When NaMnCrF6 (P-421m) is calculated with r2SCAN+U, the maximum on-site magnetic moment is 4.14 μ_B, the saturation magnetic polarisation Js is 0.00 T and the energy of the lowest non-ferromagnetic order relative to the ferromagnetic state is -12.2 meV per magnetic atom. Experimentally, NaMnCrF6 (phase not stated) has a saturation moment per atom of 0.67 μB (4.2 K). We ran r2SCAN+U on Na4Fe3F12 (P1, #1) and found that its maximum on-site magnetic moment is 4.04 μ_B, its saturation magnetic polarisation Js is 0.29 T and its energy of the lowest non-ferromagnetic order relative to the ferromagnetic state is -41 meV per magnetic atom. We ran r2SCAN+U on AgTiF6 (P2_1/c, #14) and found that its maximum on-site magnetic moment is 0.47 μ_B, its saturation magnetic polarisation Js is 0.00 T and its energy of the lowest non-ferromagnetic order relative to the ferromagnetic state is -65 meV per magnetic atom. When Mn5As2Se2 (Pccm) is calculated with DFT-r2SCAN, the maximum on-site magnetic moment is 4.06 μ_B, the saturation magnetic polarisation Js is 0.00 T and the energy of the lowest non-ferromagnetic order relative to the ferromagnetic state is -440 meV per magnetic atom. When MnFe4Al8 (I-42m, #121) is calculated with DFT-r2SCAN, the maximum on-site magnetic moment is 2.97 μ_B, the saturation magnetic polarisation Js is 0.00 T, the magnitude of the spin polarization at the Fermi level is 0.0 % and the energy of the lowest non-ferromagnetic order relative to the ferromagnetic state is -45 meV per magnetic atom. We ran DFT-r2SCAN on Eu2SiO4 (europium orthosilicate) (P-3m1, #164) (remark: the magnetic order is undecided) and found that its maximum on-site magnetic moment is 6.85 μ_B, its saturation magnetic polarisation Js is 1.59 T, its magnitude of the spin polarization at the Fermi level is 100 % and its energy of the lowest non-ferromagnetic order relative to the ferromagnetic state is 3 meV per magnetic atom. Experiment gives Eu2SiO4 (P21/c) an ordered moment of 6.36 μB (for Eu, saturation magnetization per Eu ion). Experiment gives Eu2SiO4 (orthorhombic, Pnma) a saturation moment per atom of 1.71 μB (powder, 0 K). We ran r2SCAN+rVV10 on VTcI6 (Cc, #9) and found that its maximum on-site magnetic moment is 2.29 μ_B, its saturation magnetic polarisation Js is 0.00 T and its energy of the lowest non-ferromagnetic order relative to the ferromagnetic state is -125 meV per magnetic atom. When Er3Au (P4_2/n, #86) is calculated with DFT-r2SCAN (remark: 4f moments left out; the magnetic order is undecided), the maximum on-site magnetic moment is 0.05 μ_B, the saturation magnetic polarisation Js is 0.04 T, the magnitude of the spin polarization at the Fermi level is 10 % and the energy of the lowest non-ferromagnetic order relative to the ferromagnetic state is 3 meV per magnetic atom. We ran DFT-r2SCAN on UNiAs (P6_3/mmc, #194) and found that its maximum on-site magnetic moment is 2.34 μ_B, its saturation magnetic polarisation Js is 0.00 T, its magnitude of the spin polarization at the Fermi level is 0.0 % and its energy of the lowest non-ferromagnetic order relative to the ferromagnetic state is -53.4 meV per magnetic atom. When Fe3WN4 (Pm-3m, #221) is calculated with DFT-r2SCAN, the maximum on-site magnetic moment is 3.41 μ_B, the saturation magnetic polarisation Js is 0.00 T, the magnitude of the spin polarization at the Fermi level is 0.0 % and the energy of the lowest non-ferromagnetic order relative to the ferromagnetic state is -271.9 meV per magnetic atom. We ran DFT-r2SCAN on LaCo (R-3m, #166) and found that its maximum on-site magnetic moment is 1.73 μ_B, its saturation magnetic polarisation Js is 0.44 T, its magnitude of the spin polarization at the Fermi level is 25 % and its energy of the lowest non-ferromagnetic order relative to the ferromagnetic state is 22.8 meV per magnetic atom. We ran DFT-r2SCAN on YFe4B12 (Immm, #71) and found that its maximum on-site magnetic moment is 1.90 μ_B, its saturation magnetic polarisation Js is 0.00 T, its magnitude of the spin polarization at the Fermi level is 0.0 % and its energy of the lowest non-ferromagnetic order relative to the ferromagnetic state is -59 meV per magnetic atom.